Calculated properties

With DFT-HSE06, we obtain for orthorhombic HfSeH$_{2}$ (Pmn2$_{1}$) (ε_[100] = -1%, uniaxial) a volume of 11.7 Å³/atom.
With DFT (LDA), we obtain for cubic BaSrZnAg (F$\bar{4}$3m) a volume of 28.5 Å³/atom.
Calculations on cubic Y$_{2}$CuAl (Fm$\bar{3}$m) with PET-OMat-S (machine-learned potential) yield a volume of 22.7 Å³/atom.
With DFT-r2SCAN, we obtain for trigonal CsKBiF$_{6}$ (P3m1) a volume of 18.3 Å³/atom.
Calculations on orthorhombic SiGe (Pmma) (under an applied pressure of 3 GPa) with Tersoff (force field) yield a volume of 20.6 Å³/atom.
Calculations on monoclinic CdBiO$_{2}$Cl (P2$_{1}$/m) with OFR2 yield a volume of 18.7 Å³/atom. Experiment gives CdBiO2Cl (P21/m) a volume of 18.65 Å³/atom (293 K, diffraction).
Calculations on tetragonal AlInN$_{2}$ (P$\bar{4}$m2) (ε_[100] = +3%, uniaxial) with r2SCAN+D3(BJ) yield a volume of 12.8 Å³/atom.
Calculations on tetragonal RhSn$_{2}$ (I4/mcm) (biaxial ε$_{∥}$ = +1%, (110) plane) with DFT-r2SCAN yield a volume of 19.9 Å³/atom. In experiments on unstrained RhSn2 (I4/mcm), the volume is 19.37 Å³/atom (diffraction).